First-principles data

HfN [F-43m] was studied in DFT (PBE), where its lattice constant a equals 4.907 Å.
A (001) film of TiAl2 (about 12 Å thick) was studied in DFT-LDA, where its lattice constant a equals 3.894 Å, its unit cell dimension b equals 3.894 Å, its mean NN distance equals 2.685 Å and its thickness excluding van der Waals radii equals 10.20 Å.
SrSi2 [P4332] was studied in DFT (PBEsol), where its lattice constant a equals 6.486 Å, its mass density equals 3.501 g/cm3, its mean NN distance equals 2.659 Å and its minimum nearest-neighbour distance equals 2.376 Å. In the lab, SrSi2 (P4332) shows a = 6.535 Å (diffraction) and a density of 3.35 g/cm³ (cubic).
C49 ZrSi2 was studied in DFT (PBEsol), where its lattice constant a equals 3.674 Å, its unit cell dimension b equals 14.55 Å, its c equals 3.662 Å, its mass density equals 5.000 g/cm3, its mean NN distance equals 2.568 Å and its minimum nearest-neighbour distance equals 2.414 Å. In experiments on it, a = 3.697, b = 14.74, c = 3.666 Å (powder, Debye-Scherrer X-ray diffraction, on the paper's own axes) and the density is 4.88 g/cm³ (orthorhombic, theoretical density).
As substituting for Ge in Si4GeC3 [P-43m] (1 in 4) was studied in DFT (r2SCAN), where its lattice constant a equals 4.650 Å, its ⟨dNN⟩ (dopant site, 4-fold coordination) equals 2.239 Å and its ΔV_atom/V_atom equals -0.633 %.
Within DFT (PBE), Co9 Cu1 [Amm2, #38] is found to have a lattice constant a of 4.045 Å, a unit cell dimension b of 12.51 Å, a c of 4.330 Å, a mass density of 9.006 g/cm3, a mean NN distance of 2.479 Å and a minimum nearest-neighbour distance of 2.475 Å.
Within DFT (PBE), the Fe_{Co} defect in Al4 Co1 Cu2 Ir1 [Cmm2, #35] (site fraction 1/4) is found to have a lattice constant a of 5.070 Å, a unit cell dimension b of 8.049 Å, a c of 5.146 Å, a ⟨dNN⟩ (dopant site, 14-fold coordination) of 2.732 Å and a ΔV_atom/V_atom of 0.026 %.
HfZr3N4 [Pmmm] was studied in DFT (r2SCAN), where its lattice constant a equals 3.227 Å, its unit cell dimension b equals 4.569 Å and its c equals 6.472 Å.
Within DFT (r2SCAN), Mg3ZnTe4 [P-43m] is found to have a lattice constant a of 6.375 Å.
Within PBE+D3(BJ), Lu1 Nb1 S6 [Pm, #6] is found to have a lattice constant a of 5.053 Å, a unit cell dimension b of 3.474 Å, a c of 9.008 Å, a mass density of 4.865 g/cm3, a mean NN distance of 2.313 Å and a conventional-cell β of 96.65 °.
Within DFT (PBEsol), Ge1 Si1 Ti2 [Pmmm, #47] is found to have a lattice constant a of 3.624 Å, a unit cell dimension b of 3.769 Å and a c of 4.350 Å.
The Zr_{Sc} defect in In1 N3 Sc1 Y1 [P3m1, #156] (site fraction 1/4) was studied in DFT (PBEsol), where its lattice constant a equals 3.314 Å, its c equals 8.009 Å, its ⟨dNN⟩ (dopant site, 6-fold coordination) equals 2.265 Å and its ΔV_atom/V_atom equals 0.229 %.
Within DFT (PBEsol), the Pb_{In} defect (site 1 of 4) in Al1 As2 Ga1 In2 P2 [P1, #1] (site fraction 1/8) is found to have a lattice constant a of 4.095 Å, a unit cell dimension b of 7.127 Å, a c of 14.15 Å, a ⟨dNN⟩ (dopant site, 4-fold coordination) of 2.692 Å and a ΔV_atom/V_atom of 1.440 %.
P substituting for Te (site 2 of 3) in PtSTe [Cm] (1 in 12) was studied in DFT (PBEsol), where its lattice constant a equals 10.32 Å, its unit cell dimension b equals 7.561 Å, its c equals 8.255 Å, its ⟨dNN⟩ (dopant site, 3-fold coordination) equals 2.388 Å and its ΔV_atom/V_atom equals -1.545 %.
The Zr_{Y} defect in rock-salt YP [Fm-3m, #225] (12.5% Zr doping) was studied in DFT (r2SCAN), where its lattice constant a equals 5.621 Å, its ⟨dNN⟩ (dopant site, 6-fold coordination) equals 2.739 Å and its ΔV_atom/V_atom equals -3.168 %.
Al substituting for Si in willemite-II Si3N4 [I-43d] (1 in 12) was studied in DFT (PBE), where its lattice constant a equals 6.521 Å, its ⟨dNN⟩ (dopant site, 4-fold coordination) equals 1.869 Å and its ΔV_atom/V_atom equals 1.542 %.
Bi3SbTe6 [Cm] was studied in PBE+D3(BJ), where its lattice constant a equals 7.547 Å, its unit cell dimension b equals 4.357 Å and its c equals 20.27 Å.
A two-dimensional crystal of Hf2 S6 Zr1 was studied in DFT (PBEsol), where its lattice constant a equals 3.610 Å, its unit cell dimension b equals 9.531 Å, its mean NN distance equals 2.528 Å, its thickness excluding van der Waals radii equals 2.898 Å and its average distance from Zr to its 6 nearest neighbors equals 2.548 Å.
Within DFT (PBE), the Mg_{In} defect in Ag1 Cl1 In1 P1 [Cm, #8] (+4.5% biaxial strain in the (10-10) plane (indexed on the ordered cell), 25% Mg doping) is found to have a lattice constant a of 6.863 Å, a unit cell dimension b of 4.401 Å, a c of 7.405 Å, a ⟨dNN⟩ (dopant site, 4-fold coordination) of 2.542 Å and a ΔV_atom/V_atom of -4.116 %.
Sn1 Ti3 [Pm-3m, #221] was studied in DFT (PBEsol), where its lattice constant a equals 4.112 Å.
The Bi_{Se} defect (site 6 of 7) in S1 Se7 W4 [Pm, #6] (7.14% Bi doping) was studied in PBE+D3(BJ), where its lattice constant a equals 5.665 Å, its unit cell dimension b equals 3.270 Å, its c equals 12.95 Å, its ⟨dNN⟩ (dopant site, 3-fold coordination) equals 2.871 Å and its ΔV_atom/V_atom equals 2.107 %.
Within DFT (PBEsol), the Mg_{Al} defect (4-fold site) in Al2 N1 P1 [P3m1, #156] ((0001) biaxial strain ε∥ = +1% (ordered-cell indexing), 1 of 18 sublattice sites) is found to have a lattice constant a of 3.490 Å, a c of 5.809 Å, an average nearest-neighbor distance at the doped site of 2.013 Å and a ΔV_atom/V_atom of 1.183 %.
Within r2SCAN+rVV10, Mo1 Se3 Te1 W1 [P1, #1] is found to have a lattice constant a of 3.360 Å, a unit cell dimension b of 5.811 Å and a c of 13.90 Å.
Within DFT (PBEsol), Hf1 Si2 Ti1 [P21/m, #11] is found to have a lattice constant a of 5.100 Å, a unit cell dimension b of 3.686 Å, a c of 6.674 Å, a mass density of 7.480 g/cm3, a mean NN distance of 2.516 Å and a conventional-cell β of 91.06 °.
Within DFT (PBE), the Fe_{Ti} defect in rhombohedral BaTiO3 (site fraction 1/7) is found to have a lattice constant a of 5.741 Å, a c of 7.098 Å, a ⟨dNN⟩ (dopant site, 3-fold coordination) of 1.848 Å and a ΔV_atom/V_atom of -0.236 %.
The Al_{Si} defect (site 1 of 4) in C4 Ge1 Si4 Sn1 [Cm, #8] (site fraction 1/12) was studied in DFT (r2SCAN), where its lattice constant a equals 11.21 Å, its unit cell dimension b equals 3.246 Å, its c equals 8.303 Å, its ⟨dNN⟩ (dopant site, 3-fold coordination) equals 2.024 Å and its ΔV_atom/V_atom equals 0.974 %.
Ga2 P1 Sb1 [R3m, #160] was studied in DFT (PBE), where its lattice constant a equals 4.149 Å and its c equals 40.70 Å.
Pd4SiGe3 [P21/m] was studied in DFT (PBEsol), where its lattice constant a equals 5.719 Å, its unit cell dimension b equals 3.496 Å, its c equals 12.40 Å and its conventional-cell β equals 90.11 °.
Within DFT (PBEsol), Mg2TiSiO6 [R3] is found to have a lattice constant a of 4.922 Å and a c of 13.56 Å.
Within DFT-LDA, Al1 Ga1 P2 [P3m1, #156] is found to have a lattice constant a of 3.821 Å, a c of 6.296 Å, a mass density of 3.309 g/cm3, a mean NN distance of 2.344 Å and a minimum nearest-neighbour distance of 2.344 Å.
The P_{Se} defect in S1 Se1 Zn2 [P-4m2, #115] (doped at 1 in 8, biaxially strained by +2% in the (001) plane) was studied in DFT (PBEsol), where its lattice constant a equals 3.966 Å, its c equals 5.330 Å, its ⟨dNN⟩ (dopant site, 4-fold coordination) equals 2.298 Å and its ΔV_atom/V_atom equals -0.722 %.
The Sr_{Ca} defect in Ba1 Ca1 Nb2 O6 [P4mm, #99] (site fraction 1/4) was studied in DFT (PBE), where its lattice constant a equals 5.780 Å, its c equals 4.089 Å, its ⟨dNN⟩ (dopant site, 4-fold coordination) equals 2.785 Å and its ΔV_atom/V_atom equals 0.074 %.